DFT results

DFT-HSE06 predicts that L-Mg₂NF (external pressure of 10 GPa) has a calculated band gap of 3.9 eV.

DFT-PBEsol gives Al6PAs4Sb in Pmm2 a bulk modulus of 71 GPa.

evGW0@r2SCAN gives trigonal TiSi₂C₃ in No. 156 (external pressure of 5 GPa) a calculated smallest direct gap of 1.990 eV.

HSE03 predicts that orthorhombic Al₄NP₃ in No. 38 (external pressure of 4 GPa) has a calculated smallest direct gap of 0.220 eV.

DFT (LDA) predicts that tetragonal Rb₃AuI₂ in No. 139 (remark: without LO-TO splitting) has a highest zone-center phonon frequency of 98 cm-1.

MACE-MPA-0 (machine-learned potential) predicts that TiVZn4 in P4/mmm has a formation energy of -0.1 eV/atom.

As measured, unstrained SiC (2H, P63mc) has a refractive index of 2.6686 (at 500 nm). As measured, unstrained SiC (P63mc) has an electronic permittivity of 6.84 (along c, long-wavelength limit of Cauchy fit to measured indices). DFT (LDA) gives 2H-SiC in P63mc (+2.4% biaxial strain in the (11-20) plane) a mean electronic relative permittivity of 7.201 and a long-wavelength refractive index (mean over directions) of 2.683.

GAM predicts that trigonal LiFeF₆ in No. 149 (lattice parameters set to LiRuF₆ values) has a largest spin moment on one atom of 2.623 μB.

PBEsol+U+SOC gives cubic Ba₂FeTaO₆ in No. 225 (remark: not the ground state) a largest spin moment on one atom of 4.287 μB and a largest orbital moment on one atom, in size of 0.018 μB.

HSE12s predicts that cubic RhSbSe in No. 198 (external pressure of 10 GPa) has a calculated smallest direct gap of 1.630 eV.

DFT-HSE06 gives Al3P2As in I-4m2 (+1.5% biaxial strain in the (001) plane) a calculated smallest direct gap of 2.574 eV, an energy relative to the unstrained cell of 3.772 meV/atom and a mean in-plane stress, positive in tension of 1.912 GPa.

PET-OMat-S (machine-learned potential) gives monoclinic ordered CdS₀.₈Se₀.₂ in No. 8 (+3% uniaxial deformation along [010]) an energy relative to the unstrained cell of 3.585 meV/atom and a uniaxial stress, positive in tension of 1.418 GPa.

r2SCAN+SOC gives orthorhombic Rh₂Sn₃Pb in No. 42 (external pressure of 3 GPa) a volume of 20 Å³/atom.

DFT-PBEsol predicts that cubic ScAuZn₂ in No. 225 has a volume of 16 Å³/atom.

In the lab, MgSiP2 (I-42d) shows a volume of 20.65 Å³/atom (diffraction). DFT-PBEsol predicts that chalcopyrite MgSiP₂ in No. 122 has a volume of 21 Å³/atom.

PBEsol+SOC gives cubic Ba₂NiSeO₆ in No. 225 (remark: not the ground state) a calculated band gap of 0.0 eV.

DFT-HSE06 gives Ca4SbTe2Cl in I4/mmm a calculated band gap of 1.9 eV.

MS-B86bl gives Ti3Al5 in Pmm2 a calculated band gap of 0.0 eV.

DFT-r2SCAN gives rhombohedral Ca₂Zn₃STe₄ in No. 160 a hole mass (harmonic mean over directions) of 0.388 m_e.

PET-MAD-S 1.6 (machine-learned potential) predicts that trigonal SbGa₃P₂As₂ in No. 156 (external pressure of 4 GPa) has a volume of 23 Å³/atom.

DFT-PBEsol predicts that tetragonal CaGa₃Al₄ in No. 123 has a density of states within about 0.2 eV of the Fermi level of 0.309 states/eV per atom, a shear modulus (Hill average) of 25.53 GPa, a Young's modulus (Hill average) of 67.55 GPa, an elastic constant C11 of 88.31 GPa, an elastic constant C12 of 36.10 GPa and an elastic constant C13 of 59.12 GPa.

PBE0-1/3 gives Al7P2As3Sb2 in R3m a calculated smallest direct gap of 2.449 eV.

DFT-r2SCAN gives tetragonal Nb₅Cu in No. 123 a density of states within about 0.2 eV of the Fermi level of 0.956 states/eV per atom.

DFT-r2SCAN gives monoclinic CsK₃RbF₅ in No. 8 (remark: doubtful) a hole mass (harmonic mean over directions) of 5.534 m_e.